Q: What does DFT (r2SCAN) give for C15 LuIr2?
A: The 11 component of the elastic stiffness tensor in Voigt notation is 330 GPa, the 12 component of the elastic stiffness tensor in Voigt notation is 174 GPa and the 44 component of the elastic stiffness tensor in Voigt notation is 121 GPa.

Task: estimate the DFT (r2SCAN) result for Ca5Pt2Ga [I4/mcm].
Answer: DOS(E_F) (with SOC) 0.26 per eV per atom

Task: estimate the DFT (r2SCAN) result for ordered K0.5Na0.5C [Pnma, no. 62].
Answer: energy separation between the two highest valence bands 0.00 eV

Task: estimate the DFT (r2SCAN) result for CaRhPd [Imma].
Answer: lightness (L*) 83, a* 3, b* 4 and colour coordinate C* (CIELAB) 5

Q: What does r2SCAN+U+rVV10 give for Rb2CuICl3 [Aea2]?
A: The largest local spin moment inside an integration sphere is 0.53 Bohr magnetons and the relative energy of the lowest-lying non-altermagnetic spin structure (lowest altermagnet taken as zero) is -12 meV per magnetic atom.

Task: estimate the DFT (r2SCAN) result for La2OS2 [Pnma, no. 62].
Answer: compression modulus 64 GPa

Q: What does r2SCAN shifted to the HSE06 gap give for Li5TcN4 [Pmmn]?
A: The a-axis refractive index at 589 nm is 2.47, the b-axis refractive index at 589 nm is 2.52 and the index of refraction for c-polarized light (589 nm) is 2.37.

Q: What does r2SCAN+rVV10 give for C13H18N2O [P21, no. 4]?
A: The 44 component of the elastic stiffness tensor in Voigt notation is 5.4 GPa, the 55 component of the elastic stiffness tensor in Voigt notation is 4.8 GPa, the 66 component of the elastic stiffness tensor in Voigt notation is 8.4 GPa, the 15 component of the elastic stiffness tensor in Voigt notation is -0.4 GPa, the 25 component of the elastic stiffness tensor in Voigt notation is -1.1 GPa and the 35 component of the elastic stiffness tensor in Voigt notation is 3.5 GPa.

Q: What does r2SCAN+rVV10 give for potassium thallium indium bromide (KTl2In3Br6) [C2/m, no. 12]?
A: The atomic volume is 33.6 Å³/atom.

Task: estimate the DFT (r2SCAN) result for gadolinium nickel phosphide (GdNi4P2) [P42/mnm, no. 136].
Answer: slope of ln(magnetic moment) vs. ln(volume) 0.11 and modulus of hydrostatic compression 177 GPa

Q: What does DFT (r2SCAN) give for Ni4PdPt3 [P4mm]?
A: The DOS at E_F is 0.92 per eV per atom.

Task: estimate the r2SCAN+U result for vanadium oxide (VO2) [I4/m, no. 87].
Answer: occupation n_3d per V atom 2.9, centre of gravity of the occupied V 3d states with respect to the top of the valence band -3.58 eV, occupation n_2p per O atom 4.8 and centre of gravity of the occupied O 2p states with respect to the top of the valence band -3.94 eV

Q: What does DFT (r2SCAN) give for the Ti-Mn-Ni-Al compound Ti3MnNi2Al3 [P-62m, no. 189]?
A: The slope of ln(magnetic moment) vs. ln(volume) is 10.9 and the modulus of hydrostatic compression is 143 GPa.

Task: estimate the DFT (r2SCAN) result for the Ca-Co-Ga compound CaCoGa4 [Pmma, no. 51].
Answer: occupation n_3d per Co atom 8.0, occupied Co 3d band center relative to the Fermi level -1.60 eV, occupation n_4s per Ga atom 1.1, occupied Ga 4s band center relative to the Fermi level -6.24 eV, occupation n_4p per Ga atom 2.3 and occupied Ga 4p band center relative to the Fermi level -3.38 eV

Task: estimate the DFT (r2SCAN) result for francium thallium fluoride (Fr2TlF4) [I4/mmm, no. 139].
Answer: mean atoms-in-molecules (AIM) basin volume for Fr 40.8 Å^3, mean atoms-in-molecules (AIM) basin volume for Tl 19.4 Å^3 and mean atoms-in-molecules (AIM) basin volume for F 16.8 Å^3

Q: What does DFT (r2SCAN) give for calcium rhodium oxide (Ca4RhO6) [R-3c, no. 167]?
A: The G is 52.6 GPa, the Young's modulus (Y) is 138 GPa, the ν is 0.31, the ρ is 4.31 g/cc, the modulus of hydrostatic compression is 119 GPa and the A^U is 0.68.

Task: estimate the DFT (r2SCAN) result for Cu2FeSiS4 [I-42m, no. 121].
Answer: Néel point 15 K, mean-field transition temperature T_MF 33 K and Weiss temperature θ_W -60 K
Experiment gives Cu2FeSiS4 (Pmn21) a Néel temperature of 14 K (from the magnetic susceptibility, on a powder) and a Curie-Weiss temperature of -19.5 K (from the magnetic susceptibility, on a polycrystal).

Task: estimate the DFT (r2SCAN) result for the Y-In compound Y2In3 [Fdd2, no. 43].
Answer: Re ε_r at 633 nm wavelength -2.2 and imaginary permittivity ε″ at 633 nm 20

Task: estimate the DFT (r2SCAN) result for the Sr-Co-Zn compound SrCoZn [Imma, no. 74].
Answer: plasma frequency 3.65 eV, Fermi velocity v_F (rms) 5.22 ×10⁵ m/s, interconnect figure of merit ρλ 20.7 ×10⁻¹⁶ Ω m², lowest plasma frequency ω_p 2.89 eV, maximum plasma frequency 4.14 eV and ρ_0λ along the best axis 16.7 ×10⁻¹⁶ Ω m²

Q: What does DFT (r2SCAN) give for MoPt9Cu2 [P4/mmm]?
A: The reflectivity for light of wavelength 450 nm is 68 %, the reflectivity for light of wavelength 550 nm is 69 %, the reflectivity for light of wavelength 633 nm is 73 % and the reflectivity for light of wavelength 650 nm is 73 %.

Task: estimate the DFT (r2SCAN) result for Sc2Zr2Ag [I4/mmm].
Answer: DOS at E_F 1.36 per eV per atom

Task: estimate the r2SCAN+rVV10 result for BaYTe2 [R3m].
Answer: reflectivity for light of wavelength 450 nm 22 %, reflectivity for light of wavelength 550 nm 15 %, reflectivity for light of wavelength 633 nm 10 % and reflectivity for light of wavelength 650 nm 9 %

Q: What does r2SCAN+rVV10 give for barium cerium copper telluride (Ba2CeCu2Te5) [C2/m, no. 12]?
A: The slope of ln(magnetic moment) vs. ln(volume) is 1.03 and the modulus of hydrostatic compression is 39.3 GPa.

Task: estimate the DFT (r2SCAN) result for BaAc2Tl3 [P4/mmm].
Answer: mean atoms-in-molecules (AIM) basin volume for Ba 31.3 Å^3, mean atoms-in-molecules (AIM) basin volume for Ac 30.7 Å^3 and mean atoms-in-molecules (AIM) basin volume for Tl 42.0 Å^3

Task: estimate the DFT (r2SCAN) result for the Sc-Ni-Cu compound Sc2Ni9Cu [P4/mmm, no. 123].
Answer: Sc 3d partial density of states at the Fermi level per eV per Sc atom 0.28, Ni 3d partial density of states at the Fermi level per eV per Ni atom 0.85 and Cu 3d partial density of states at the Fermi level per eV per Cu atom 0.44

Q: What does DFT (r2SCAN) give for lanthanum gallium silicide (La3Ga2Si4) [C2/m, no. 12]?
A: The G is 45.2 GPa, the Young's modulus (Y) is 113 GPa, the ν is 0.26, the ρ is 5.52 g/cc, the modulus of hydrostatic compression is 74.3 GPa and the A^U is 1.1.

Q: What does DFT (r2SCAN) give for the Ti-Ta compound TiTa [P4/mmm, no. 123]?
A: The atomic volume is 17.7 Å³/atom.

Q: What does DFT (r2SCAN) give for α-BaCr2O7?
A: The occupation n_5p per Ba atom is 5.9, the centre of gravity of the occupied Ba 5p states with respect to the top of the valence band is -9.63 eV, the occupation n_3d per Cr atom is 3.9, the centre of gravity of the occupied Cr 3d states with respect to the top of the valence band is -3.39 eV, the occupation n_2p per O atom is 4.7 and the centre of gravity of the occupied O 2p states with respect to the top of the valence band is -1.88 eV.

Q: What does DFT (r2SCAN) give for tantalum chromium nitride (Ta3Cr3N) [Fd-3m, no. 227]?
A: The mean net atomic charge of Ta from Bader analysis is 0.90 e, the mean net atomic charge of Cr from Bader analysis is -0.28 e and the mean net atomic charge of N from Bader analysis is -1.88 e.

Task: estimate the DFT (r2SCAN) result for Ba2Cu3CmO6 [P4/mmm, no. 123].
Answer: computed band gap E_g 0.00 eV

Task: estimate the DFT (r2SCAN) result for Ti3CTe3 [P21/m].
Answer: unscreened free-electron (Drude) plasma energy 2.10 eV, smallest eigenvalue of the unscreened plasma frequency tensor 0.44 eV, lowest plasmon energy 18.45 eV, solar absorptivity of the opaque material 54 %, VLT (10 nm film) 36 % and hyperbolic spectral bandwidth Δ(ħω) 0.34 eV

Q: What does hybrid DFT (HSE06) give for rubidium chromium chloride (Rb5CrCl8) [Cmmm, no. 65]?
A: The computed minimum vertical gap between the valence and conduction bands is 4.32 eV.